{"compound": "Cu2SO4", "space_group": "P2/c", "method": "r²SCAN+D3(BJ)", "mass density [g/cm3]": 4.239, "mean NN distance [angstrom]": 1.614, "lattice constant a [angstrom]": 4.776, "cell parameter along the b axis [angstrom]": 5.056, "cell parameter along the c axis [angstrom]": 8.213, "angle between the a and c axes of the conventional cell [°]": 118.2, "measured": "Cu2SO4 (Fddd): density 3.605 g/cm³"}
{"compound": "orthorhombic In2Au4SbBi", "space_group": "Cmme", "method": "GGA-PBEsol", "mass density [g/cm3]": 12.18, "mean NN distance [angstrom]": 2.805, "lattice constant a [angstrom]": 8.339, "cell parameter along the b axis [angstrom]": 11.34, "cell parameter along the c axis [angstrom]": 7.775}
{"compound": "tetragonal Ni4Fe3Co", "space_group": "P4/mmm", "method": "r²SCAN", "mass density [g/cm3]": 8.682, "mean NN distance [angstrom]": 2.484, "lattice constant a [angstrom]": 2.490, "cell parameter along the c axis [angstrom]": 14.23, "average distance from the Fe site to its 12 nearest neighbors [angstrom]": 2.505}
{"compound": "monoclinic PdCo2Fe2Ni2", "space_group": "Cm", "system": "R3m ordered phase, 25% dissimilar pairs", "method": "GGA-PBEsol", "mass density [g/cm3]": 9.458, "mean NN distance [angstrom]": 2.470}
{"compound": "cubic PbBiIn2Zr12", "space_group": "Fm-3", "method": "r²SCAN", "mass density [g/cm3]": 7.932, "mean NN distance [angstrom]": 2.894, "lattice constant a [angstrom]": 11.34, "average distance from the Pb site to its 12 nearest neighbors [angstrom]": 3.191}
{"compound": "monoclinic MnMoBr5", "space_group": "C2/c", "method": "r²SCAN", "mass density [g/cm3]": 4.117, "mean NN distance [angstrom]": 2.532, "lattice constant a [angstrom]": 10.04, "cell parameter along the b axis [angstrom]": 10.09, "cell parameter along the c axis [angstrom]": 10.10, "angle between the a and c axes of the conventional cell [°]": 119.7}
{"compound": "orthorhombic Hf2TiZr3Ge4", "space_group": "Amm2", "method": "r²SCAN", "mass density [g/cm3]": 8.605, "mean NN distance [angstrom]": 2.695, "lattice constant a [angstrom]": 3.683, "cell parameter along the b axis [angstrom]": 10.11, "cell parameter along the c axis [angstrom]": 10.05, "average distance from the Hf site to its 4 nearest neighbors [angstrom]": 2.792}
{"compound": "hexagonal WMoS2Te2", "space_group": "P-6m2", "method": "rev-vdW-DF2", "mass density [g/cm3]": 7.765, "mean NN distance [angstrom]": 2.579, "lattice constant a [angstrom]": 3.335, "cell parameter along the c axis [angstrom]": 13.30, "average distance from the W site to its 6 nearest neighbors [angstrom]": 2.455}
{"compound": "tetragonal FeCuSr2O3Se", "space_group": "P4/nmm", "method": "GGA-PBEsol", "mass density [g/cm3]": 5.847, "mean NN distance [angstrom]": 2.208, "lattice constant a [angstrom]": 3.882, "cell parameter along the c axis [angstrom]": 15.89, "average first-shell bond length around the Sr site [angstrom]": 2.511, "measured": "a = 3.938, c = 15.971 Å (300 K, synchrotron powder X-ray diffraction)"}
{"compound": "orthorhombic Nb2O5", "space_group": "Pnma", "method": "r²SCAN", "mass density [g/cm3]": 4.483, "mean NN distance [angstrom]": 1.863, "lattice constant a [angstrom]": 10.33, "cell parameter along the b axis [angstrom]": 3.802, "cell parameter along the c axis [angstrom]": 10.02, "measured": "Nb2O5 (phase not stated): density 4.47 g/cm³ (theoretical (fully dense))"}
{"compound": "cubic CaGeS2", "space_group": "Fd-3m", "method": "r²SCAN", "mass density [g/cm3]": 3.366, "mean NN distance [angstrom]": 2.778, "lattice constant a [angstrom]": 11.18, "average distance from the S site to its 6 nearest neighbors [angstrom]": 2.794}
{"compound": "orthorhombic CrCu2Se4", "space_group": "Aem2", "method": "rev-vdW-DF2", "mass density [g/cm3]": 5.539, "mean NN distance [angstrom]": 2.320, "lattice constant a [angstrom]": 7.514, "cell parameter along the b axis [angstrom]": 7.243, "cell parameter along the c axis [angstrom]": 10.91}